ordered Sr0.8Ca0.2O (#87) by HSE06 => direction-averaged hole mass m_h (harmonic mean) 0.867 m0, Voigt–Reuss–Hill shear modulus 62.02 GPa, aggregate Young's modulus Y (VRH) 153.0 GPa, elastic stiffness c11 180.6 GPa, elastic stiffness c12 54.62 GPa, elastic stiffness c13 52.66 GPa
GaZn2AuSr (#107) by MACE-MPA-0 (machine-learned potential) => Voigt–Reuss–Hill shear modulus 18.62 GPa, aggregate Young's modulus Y (VRH) 49.99 GPa, elastic stiffness c11 80.16 GPa, elastic stiffness c12 27.73 GPa, elastic stiffness c13 48.18 GPa, elastic stiffness c33 68.83 GPa
Ba3SiS4O (#160) by MACE-MPA-0 (machine-learned potential) (remark: without LO-TO splitting) => maximum zone-center phonon frequency (no LO-TO splitting) 854 cm⁻¹
ordered Sr0.5Ca0.5O (#123) by PET-OMat-S+D3(BJ) (machine-learned potential) => volume per atom 15.6 Å3/atom
scheelite-type MoCaO4 (#88), biaxially strained by -2% in the (001) plane by HSE06 => calculated smallest valence-to-conduction band gap at the same k-point 4.897 eV [measured: unstrained MoCaO4 (I41/a): band gap 3.87 eV (powder, optical band gap)]
ZnBeSe2 (#122) by DD-r2SCANH => calculated smallest valence-to-conduction band gap at the same k-point 3.984 eV
YLa3O (#221) by MACE-MPA-0 (machine-learned potential) (remark: without LO-TO splitting) => maximum zone-center phonon frequency (no LO-TO splitting) 263 cm⁻¹
Pb2AcLiSe4 (#139) by GGA-PBEsol => bulk modulus B_0 49 GPa
hexagonal perovskite Nb4Ba5O15 by r²SCAN => wavenumber of the lowest-lying optical phonon at the Brillouin zone centre (negative if imaginary) 65.91 cm⁻¹
GaCuLu (#194) by r2SCAN+SOC => heat of formation -0.55 eV atom⁻¹
Ru2HfAs2 (#139) by LAK => calculated bandgap energy 0.00 eV
InRhBr6 (#5) by r2SCAN+D3(BJ) => electron band mass 1.83 m0
Ni2AgSi (#140) by optB86b-vdW => electronic density of states near the Fermi level (within about 0.4 eV) 0.506 states/eV per atom
PbCd2ZnSe4 (Pm), -1.2% biaxial strain in the (001) plane by r²SCAN => wavenumber of the lowest-lying optical phonon at the Brillouin zone centre (negative if imaginary) 21.20 cm⁻¹
VCl2 (#12), sheared by +4.5% between the [010] and [001] axes by LDA => calculated bandgap energy 0.84 eV
Pd2NbHf5 (#139) by HSE12 (remark: doubtful: it relaxed to a cell whose proportions differ from the given one's by over 8%) => calculated bandgap energy 0.00 eV